{"formula": "Ru", "xc": "EAM (force field)", "remark": "without LO-TO splitting", "highest phonon wavenumber at q = 0 (without LO–TO splitting) [cm⁻¹]": 318}
{"formula": "CdMg3Se4", "sg": "#25", "xc": "PBEsol+D3(BJ)", "remark": "without LO-TO splitting", "highest phonon wavenumber at q = 0 (without LO–TO splitting) [cm⁻¹]": 316}
{"formula": "InAl3Sb4", "sg": "P3m1", "case": "+1% biaxial strain in the (11-20) plane", "xc": "PET-OMat-S (machine-learned potential)", "remark": "without LO-TO splitting", "highest phonon wavenumber at q = 0 (without LO–TO splitting) [cm⁻¹]": 302}
{"formula": "TaNO", "sg": "I41md", "case": "-1.5% biaxial strain in the (001) plane", "xc": "PET-MAD-S 1.6+D3(BJ) (machine-learned potential)", "remark": "without LO-TO splitting", "highest phonon wavenumber at q = 0 (without LO–TO splitting) [cm⁻¹]": 743, "expt.": "unstrained TaNO (P21/c): highest zone-centre phonon = 835 cm⁻¹ (powder, Raman at ambient conditions)"}
{"formula": "Ni4SnSiO8", "sg": "F-43m", "case": "at 2 GPa", "xc": "rigid-ion Morse (force field)", "remark": "without LO-TO splitting", "highest phonon wavenumber at q = 0 (without LO–TO splitting) [cm⁻¹]": 932}
{"formula": "ZrCuIn", "sg": "#186", "case": "on the lattice of ZrAuIn", "xc": "SevenNet-l3i5 (machine-learned potential)", "remark": "without LO-TO splitting", "highest phonon wavenumber at q = 0 (without LO–TO splitting) [cm⁻¹]": 160}
{"formula": "MgHg4STe4", "sg": "#119", "case": "+1.5% biaxial strain in the (001) plane", "xc": "DFT-PBEsol", "remark": "without LO-TO splitting", "highest phonon wavenumber at q = 0 (without LO–TO splitting) [cm⁻¹]": 260}
{"formula": "K2GeMoN4", "sg": "I-4", "xc": "DFT-PBEsol", "remark": "without LO-TO splitting", "highest phonon wavenumber at q = 0 (without LO–TO splitting) [cm⁻¹]": 1008}
{"formula": "LaAsO3", "sg": "R3m", "xc": "DFT-PBEsol", "remark": "without LO-TO splitting", "highest phonon wavenumber at q = 0 (without LO–TO splitting) [cm⁻¹]": 723}
{"formula": "MoW3", "sg": "#71", "case": "+2% biaxial strain in the (010) plane", "xc": "PET-OMat-S (machine-learned potential)", "remark": "without LO-TO splitting", "highest phonon wavenumber at q = 0 (without LO–TO splitting) [cm⁻¹]": 233}
{"formula": "Pb3SnSTe3", "sg": "#160", "case": "-1% uniaxial strain along [0001]", "xc": "PET-OMAD-S (machine-learned potential)", "remark": "without LO-TO splitting", "highest phonon wavenumber at q = 0 (without LO–TO splitting) [cm⁻¹]": 180}
{"formula": "TaRu5", "sg": "#65", "xc": "DFT-PBEsol", "remark": "without LO-TO splitting", "highest phonon wavenumber at q = 0 (without LO–TO splitting) [cm⁻¹]": 240}
{"formula": "In2Ga2AlP5", "sg": "#160", "xc": "GFN1-xTB (tight binding)", "remark": "without LO-TO splitting", "highest phonon wavenumber at q = 0 (without LO–TO splitting) [cm⁻¹]": 390}
{"formula": "CoSn2I6", "sg": "C2/m", "case": "on the lattice of CoPb2I6", "xc": "r2SCAN+rVV10", "remark": "without LO-TO splitting", "highest phonon wavenumber at q = 0 (without LO–TO splitting) [cm⁻¹]": 159}
{"formula": "Sc2CrMn2Fe", "sg": "#12", "xc": "DFT (r2SCAN)", "remark": "doubtful; without LO-TO splitting", "highest phonon wavenumber at q = 0 (without LO–TO splitting) [cm⁻¹]": 302}
{"formula": "Pt2Si", "sg": "#225", "xc": "PET-OMAD-S (machine-learned potential)", "remark": "without LO-TO splitting", "highest phonon wavenumber at q = 0 (without LO–TO splitting) [cm⁻¹]": 328}
{"formula": "SrSnSO6", "sg": "#149", "xc": "PBE0-1/3", "remark": "without LO-TO splitting", "highest phonon wavenumber at q = 0 (without LO–TO splitting) [cm⁻¹]": 787}
{"formula": "Pt2Au3", "sg": "#166", "case": "+1% biaxial strain in the (0001) plane", "xc": "MACE-MPA-0 (machine-learned potential)", "remark": "without LO-TO splitting", "highest phonon wavenumber at q = 0 (without LO–TO splitting) [cm⁻¹]": 142}
{"formula": "wurtzite BP", "case": "-1.6% uniaxial strain along [0001]", "xc": "DFT-PBEsol", "remark": "without LO-TO splitting", "highest phonon wavenumber at q = 0 (without LO–TO splitting) [cm⁻¹]": 820, "expt.": "unstrained BP (zinc blende, F-43m): highest zone-centre phonon = 794 cm⁻¹ (300 K, Raman scattering)"}
{"formula": "RhPt2Zn", "sg": "Cmmm", "case": "-4.5% biaxial strain in the (001) plane", "xc": "DFT (r2SCAN)", "remark": "without LO-TO splitting", "highest phonon wavenumber at q = 0 (without LO–TO splitting) [cm⁻¹]": 256}
{"formula": "ZrPtS2Te2", "sg": "#156", "xc": "r2SCAN+rVV10", "remark": "without LO-TO splitting", "highest phonon wavenumber at q = 0 (without LO–TO splitting) [cm⁻¹]": 309}
{"formula": "In6P5N", "sg": "#21", "xc": "DFT (r2SCAN)", "remark": "without LO-TO splitting", "highest phonon wavenumber at q = 0 (without LO–TO splitting) [cm⁻¹]": 459}
{"formula": "ScZrV2Bi2", "sg": "#107", "xc": "DFT-PBEsol", "remark": "without LO-TO splitting", "highest phonon wavenumber at q = 0 (without LO–TO splitting) [cm⁻¹]": 272}
{"formula": "Ca6HfO8", "sg": "#225", "xc": "MACE-MPA-0 (machine-learned potential)", "remark": "without LO-TO splitting", "highest phonon wavenumber at q = 0 (without LO–TO splitting) [cm⁻¹]": 596}
{"formula": "BaCuSi2", "sg": "#166", "xc": "PET-OMAD-S (machine-learned potential)", "remark": "without LO-TO splitting", "highest phonon wavenumber at q = 0 (without LO–TO splitting) [cm⁻¹]": 280}
{"formula": "HfSeH2", "sg": "#160", "case": "-0.75% biaxial strain in the (0001) plane", "xc": "MACE-MPA-0 (machine-learned potential)", "remark": "without LO-TO splitting", "highest phonon wavenumber at q = 0 (without LO–TO splitting) [cm⁻¹]": 1247}
{"formula": "In4AlGaP2As4", "sg": "#8", "xc": "DFT-PBEsol", "remark": "without LO-TO splitting", "highest phonon wavenumber at q = 0 (without LO–TO splitting) [cm⁻¹]": 349}
{"formula": "YHBr2", "sg": "#194", "case": "-1.2% biaxial strain in the (0001) plane", "xc": "rVV10", "remark": "without LO-TO splitting", "highest phonon wavenumber at q = 0 (without LO–TO splitting) [cm⁻¹]": 1144}
{"formula": "H2Hg2O3", "sg": "P-3m1", "case": "on the lattice of H2Cd2O3", "xc": "HSE06+D3(BJ)", "remark": "without LO-TO splitting", "highest phonon wavenumber at q = 0 (without LO–TO splitting) [cm⁻¹]": 3848}
{"formula": "Pt5Rh", "sg": "P-62m", "xc": "PET-OMat-S (machine-learned potential)", "remark": "without LO-TO splitting", "highest phonon wavenumber at q = 0 (without LO–TO splitting) [cm⁻¹]": 179}
{"formula": "spinel CdIn2O4", "sg": "#227", "case": "+2.4% biaxial strain in the (111) plane", "xc": "PBEsol+D3(BJ)", "remark": "without LO-TO splitting", "highest phonon wavenumber at q = 0 (without LO–TO splitting) [cm⁻¹]": 575}
{"formula": "Ba2HFCl2", "sg": "#115", "xc": "SevenNet-l3i5+D3(BJ) (machine-learned potential)", "remark": "without LO-TO splitting", "highest phonon wavenumber at q = 0 (without LO–TO splitting) [cm⁻¹]": 900}